DFT results

Within rVV10, LiV3O8 (No. 11) (remark: without LO-TO splitting) is found to have an ω_max(Γ) of 1007 cm⁻¹. Within BLYP, Bi2Mo2O9 (P21/c) (remark: the highest of several in any direction) is found to have a longitudinal-optical (LO) phonon frequency at the Brillouin zone center of 891 cm⁻¹. LuAu2 (No. 139) was studied in HSEsol, where its formation energy per atom equals -0.89 eV/atom. Within revPBE, thortveitite-type Mn2P2O7 (C2/m) is found to have a spin moment at the Mn site of 4.18 Bohr magnetons. Within BLYP, InSb2S4Cl (No. 12) (remark: it relaxed far from the starting structure) is found to have a volume per atom of 32.2 Å³ per atom. As measured, InSb2S4Cl (C2/m) has a volume of 24.32 Å³/atom (293 K, diffraction). Within BLYP, Ce3Pd3Bi4 (I-43d) is found to have a longitudinal sound speed of 2.97 km/s, a vT of 1.48 km/s and a TD of 164 K. Within r2SCANh, rock-salt SrO (Fm-3m) is found to have a formation energy per atom of -2.97 eV/atom. When SrO (Fm-3m) is measured, the formation enthalpy is -590.4 kJ/mol (298 K). Ba2V4Te3O18 (No. 15) was studied in PBE (remark: it relaxed far from the starting structure), where its a equals 20.656 Å, its lattice parameter b equals 5.812 Å, its lattice parameter c equals 14.844 Å and its beta equals 99.47 deg. α-Fe2O3 was studied in optB86b-vdW, where its spin moment at the Fe site equals 3.25 Bohr magnetons. In the lab, it shows an ordered moment of 4.9 μB (α, for Fe, 4.2 K). CdCl2 (R-3m) (on the r2SCAN+rVV10 structure) was studied in RPA, where its formation energy per atom equals -1.31 eV/atom. When it is measured, the formation enthalpy is -1.353 eV/atom (298 K). Within B3LYP, YbP (No. 225) (remark: in its own antiferromagnetic order) is found to have a net magnetization of 0.00 μB per atom. Within PBE0, fcc Ca is found to have a net magnetization of 0.00 μB per atom. Within r2SCAN0, Mn4Nb2O9 (No. 165) is found to have a volume per atom of 11.5 Å³ per atom. Measurements on it find a volume of 10.96 Å³/atom (diffraction). Within vdW-DF2, LuCo3 (No. 166) is found to have a volume per atom of 15.0 Å³ per atom. Within r2SCAN+rVV10, H3PO4 (No. 14) is found to have an a of 5.626 Å, a lattice parameter b of 4.752 Å, a lattice parameter c of 11.340 Å and a beta of 94.64 deg. δ-CsPbI3 (Pnma) was studied in rVV10, where its volume per atom equals 45.0 Å³ per atom. In the lab, it shows a volume of 44.51 Å³/atom (295 K, diffraction).